First-principles data

Formula & Symmetry & System & Functional & Calculated band gap [eV] & lab value \\
\hline
monoclinic InAl$_2$N$_3$ (indium aluminum nitride) & Cm & - & PBE0@PBE & 3.30 & - \\
orthorhombic TlPbI$_3$ (thallium lead iodide) & Cmcm & - & GLLB-SC & 3.66 & band gap 2.3 eV \\
orthorhombic ordered Mg$_{0.8}$Zn$_{0.2}$O & Immm & - & PBE+D4+U & 3.75 & - \\
orthorhombic HfO$_2$ (hafnium oxide) & Pbca & (001)-oriented surface, 10.1-Å-thick slab & HSE06@PBE & 5.08 & bulk HfO2 (phase not stated): band gap 5.8 eV (approximate value) \\
monoclinic YSc$_5$N$_6$ (yttrium scandium nitride) & C2/m & (100)-oriented surface, 4.9-Å-thick slab & DFT (LDA) & 0.00 & - \\
tetragonal ordered Hf$_{0.25}$Ti$_{0.5}$Zr$_{0.25}$O$_2$ & P422 & - & DFT-PBE & 3.01 & - \\
CdZrO3 & R32 & - & GW (G0W0@PBE) & 3.69 & - \\
rhombohedral GaAlO$_3$ (gallium aluminum oxide) & R-3 & (0001)-oriented surface, 17.9-Å-thick slab & DFT (LDA) & 3.50 & GaAlO3 (alloy, R-3c): band gap 6.45 eV (film, XPS energy-loss onset) \\
Hf3TiS8 & P-3m1 & sheet, 2 layers & DFT-PBE & 0.68 & - \\
MgZnGe2O6 & C2/c & - & DFT (LDA) & 2.35 & - \\
orthorhombic ZrTiNbN$_3$ (zirconium titanium niobium nitride) & Imm2 & (010)-oriented surface, 8.8-Å-thick slab & DFT-PBE & 0.00 & - \\
CdI2-type HfSe$_2$ & - & two-dimensional structure, 3L & DFT (LDA) & 0.31 & HfSe2 (P-3m1): band gap 1.13 eV (n-type) \\
monoclinic HfTaSe$_4$ (hafnium tantalum selenide) & C2/m & two-dimensional structure, 1L & DFT (LDA) & 0.00 & - \\
Ge$_3$H & - & two-dimensional structure, bromine replacing the outermost hydrogen & DFT-PBEsol & 0.20 & - \\
monoclinic PbCdHgSeTe$_2$ & Cm & - & DFT (r2SCAN) & 0.89 & - \\
orthorhombic ordered Ge$_{0.5}$Si$_{0.5}$O$_2$ & Cmmm & (100)-oriented surface, 6.1-Å-thick slab & HSE06@PBE & 5.18 & - \\